First-principles data

Rb3GeCl7 in P4/mbm by DFT-HSE06 → calculated band gap 3.49 eV
FeSn4 in I4/mmm by DFT-r2SCAN → calculated band gap 0.00 eV
Co1 Li1 N2 Sr2 in P42/mnm by DFT-HSE06 → calculated band gap 1.45 eV
Cl5 Rb1 Sn2 in I4/mcm by DFT-HSE06 → calculated band gap 3.78 eV
Sr3Ir7Zn2 in R-3m by DFT-r2SCAN → calculated band gap 0.00 eV
Na4La3CeS8 in R-3m by DFT-HSE06 → calculated band gap 2.94 eV
Cs4 I1 O5 in I4 by DFT-HSE06 → calculated band gap 1.57 eV
PrSiBO5 in P31 by DFT-r2SCAN (remark: 4f levels left out) → calculated band gap 6.05 eV
Pt4 Rh1 Ta1 in C2/m by DFT-r2SCAN → calculated band gap 0.00 eV
lanthanum titanium trioxide in R-3c by r2SCAN+U → calculated band gap 1.11 eV [experiment: LaTiO3 (phase not stated): band gap 0.2 eV (Mott insulating phase, approximate)]
La6 Mg2 N1 in Fm-3m by DFT-r2SCAN → calculated band gap 0.00 eV
orthorhombic YFeO3 in Pnma by DFT-HSE06 → calculated band gap 3.66 eV [experiment: band gap 2.6 eV (n-type)]
Cr1 Ge1 Li1 S3 in P21/m by r2SCAN+rVV10 → calculated band gap 1.12 eV
As1 Au5 in P4/mmm by DFT-HSE06 → calculated band gap 0.00 eV
Ag2 Br6 Ce1 Na1 in R3 by DFT-HSE06 → calculated band gap 3.54 eV
C12H18N4O6 in P21/c by DFT-HSE06 → calculated band gap 3.38 eV
B1 Cu2 Se3 in Cmc21 by DFT-HSE06 → calculated band gap 0.00 eV
Ac1 Se2 Tl1 in R-3m by DFT-HSE06 → calculated band gap 2.41 eV
F3 H1 Hg1 in P21/c by DFT-HSE06 → calculated band gap 3.55 eV
holmium oxyfluoride in R-3m by DFT-HSE06 (remark: 4f levels left out) → calculated band gap 6.77 eV
Cl6 Na1 Th1 Tl1 in P-31c by DFT-HSE06 → calculated band gap 5.23 eV
Br6 Ce1 Cs1 Li2 in R-3 by DFT-HSE06 → calculated band gap 4.83 eV
Rb3 S6 Ti1 U2 in C2/m by r2SCAN+rVV10 → calculated band gap 0.00 eV
Fe2 S3 Sb1 in Pm by DFT-HSE06 → calculated band gap 0.00 eV
RbAgAuBr6 in P1 by r2SCAN+rVV10 → calculated band gap 0.32 eV
Cs1 H4 K2 Li1 in Cmcm by DFT-HSE06 → calculated band gap 4.39 eV
Au7P10I in P-31m by DFT-HSE06 → calculated band gap 0.95 eV
As2 Br9 Rb3 in P-3m1 by r2SCAN+rVV10 → calculated band gap 2.00 eV
Tl2Ca2PuO6 in C2/m by DFT-HSE06 → calculated band gap 2.22 eV
CoAl2O4 in Fd-3m by DFT-HSE06 → calculated band gap 5.10 eV [experiment: CoAl2O4 (Fd-3m): band gap 3.9 eV (powder, nanostructure, diffuse reflectance)]
As3 Ca1 La2 in P-3m1 by r2SCAN+rVV10 → calculated band gap 0.00 eV
Ba2PdPt3Bi4 in P-4m2 by DFT-HSE06 → calculated band gap 0.00 eV